First-principles data

1. CO2 (space group P42/mnm), at 4 GPa: PET-MAD-S 1.6+D3(BJ) (machine-learned potential) atomic volume 11.4 Å³/atom [expt.: CO2 (Pa-3) at ambient pressure: volume 14.82 Å³/atom (150 K, diffraction)]
2. Li2MgCl2Br2 (space group Cmmm): vdW-DF2 ΔHf -1.99 eV atom⁻¹
3. VSb₂S₆ (space group R3, rhombohedral): SOGGA11 (remark: doubtful: it includes the strain energy of another functional's geometry) ΔHf -0.16 eV atom⁻¹
4. Al₄Ga₂N₃As₃ (space group Cm, monoclinic), +2% [010] uniaxial strain: DFT (r2SCAN) atomic volume 16.1 Å³/atom
5. GaAlTeSSe (space group Pc, monoclinic), strained +1.12% in shear between [100] and [010]: DFT (r2SCAN) hole effective mass (harmonic mean over directions) 0.587 mₑ, total energy per atom referenced to zero strain 0.288 meV per atom, shear stress τ 0.290 GPa
6. TiSc₂P₃ (space group P3̄m1, trigonal): MACE-MPA-0 (machine-learned potential) frequency of the lowest Γ-point optical mode (negative values denote imaginary frequencies) 140.7 cm⁻¹
7. C₃H₁₂AlN (space group R3m, rhombohedral), pressurized to 1 GPa: optB88-vdW (remark: doubtful) hole effective mass (harmonic mean over directions) 3.505 mₑ
8. GaAlPd₅Mg (space group I4mm, tetragonal): DFT (r2SCAN) lattice parameter along the a axis 4.093 angstrom, cell length c 14.12 angstrom, volumetric mass density 9.169 g/cm³, mean nearest-neighbor separation 2.631 angstrom
9. NaAu3HfTe4 (space group P-43m): rMS-RPBEl hole effective mass (harmonic mean over directions) 0.313 mₑ
10. WMoTe₄ (space group P6̄m2, hexagonal): r2SCAN+rVV10 (remark: doubtful) average electron effective mass 0.48 mₑ
11. Sn₃AuPd₅ (space group P6₃/mcm, hexagonal): SG4 density of electronic states g(E) within roughly 0.4 eV on either side of the Fermi level 0.349 states/eV per atom
12. Al₂CdO₄ (space group Imma, orthorhombic), biaxially strained by +4.5% in the (001) plane, cell otherwise fixed: r2SCAN+SOC hole effective mass (harmonic mean over directions) 1.151 mₑ, total energy per atom referenced to zero strain 48.91 meV per atom, ⟨σ∥⟩ (tension positive) 14.78 GPa
13. W₈Ta₂Zr (space group C2/m, monoclinic): hybrid DFT (HSE06) atomic volume 16.6 Å³/atom
14. Zn₂SSe (space group Cm, monoclinic), -1% [100] uniaxial strain: DFT (r2SCAN) lattice parameter along the a axis 14.33 angstrom, unit-cell parameter b 3.913 angstrom, cell length c 6.749 angstrom, volumetric mass density 4.773 g/cm³, mean nearest-neighbor separation 2.364 angstrom, minimum distance from S to its nearest neighbors 2.331 angstrom
15. C₅H₅BO₄ (space group P2₁/c, monoclinic), (001) in-plane biaxial strain of +2.4%: HSE06+D3(BJ) calculated VBM–CBM gap 3.76 eV
16. Ti₂ZrBa₃O₉ (space group P3̄m1, trigonal): evGW0@r2SCAN calculated VBM–CBM gap 4.05 eV
17. C₁₃H₆S₁₂ (space group P1̄, triclinic), pressurized to 0.5 GPa: HSE06+D3 average electron effective mass 2.62 mₑ
18. AlAu₂Mg (space group Fm3̄m, cubic): TM ΔHf -0.41 eV atom⁻¹
19. Pd₆FeMg (space group Fmm2, orthorhombic): DFT (PBEsol) density of electronic states g(E) within roughly 0.4 eV on either side of the Fermi level 0.898 states/eV per atom, DOS spin polarization near EF -24.44 %, largest local magnetic moment (spin contribution) 3.237 μ_B
20. V₂CaSrO₇ (space group C2, monoclinic): DFT (r2SCAN) atomic volume 15.5 Å³/atom
21. ZnMgC (space group P4₂/mmc, tetragonal): DFT (PBEsol) atomic volume 12.1 Å³/atom
22. CoNiGe2Si2 (space group R3m), +3% biaxial strain in the (0001) plane, other dimensions held: vdW-DF2 density of electronic states g(E) within roughly 0.2 eV on either side of the Fermi level 0.318 states/eV per atom
23. MgSc2Te4 (space group Ama2): MACE-MPA-0 (machine-learned potential) (remark: without LO-TO splitting) ω_max(Γ) 241 cm⁻¹
24. Pt₂Co₇Y₃ (space group R3̄m, rhombohedral): DFT-LDA magnetic moment per atom 0.62 Bohr magnetons per atom
25. Cd₂SiGeP₃Sb (space group P1, triclinic): DFT (PBEsol) average electron effective mass 0.10 mₑ
26. L10 NiFe (space group P4/mmm, tetragonal), pressurized to 8 GPa: DFT (PBEsol) (remark: without LO-TO splitting) ω_max(Γ) 321 cm⁻¹
27. V4N (space group Pm-3m): DFT (PBEsol) ΔHf -0.55 eV atom⁻¹
28. Ga₅CoU (space group P4/mmm, tetragonal), +1% [001] uniaxial strain: PET-OMat-S (machine-learned potential) atomic volume 17.4 Å³/atom [expt.: unstrained Ga5CoU (P4/mmm): volume 17.24 Å³/atom (diffraction)]
29. Bi₂Lu₆O (space group Fm3̄m, cubic): DFT (r2SCAN) density of electronic states g(E) within roughly 0.2 eV on either side of the Fermi level 1.094 states/eV per atom
30. AlAgBaF₆ (space group P312, trigonal), pressurized to 6 GPa: HSEsol calculated VBM–CBM gap 4.95 eV
31. Ba2FeTaO6 (space group P4/mmm), -0.8% biaxial strain in the (001) plane: HSE12s (remark: not the ground state) magnetic moment per atom 0.50 Bohr magnetons per atom
32. CoCl3 (space group R-3): SOGGA calculated direct gap Eg,dir 0.995 eV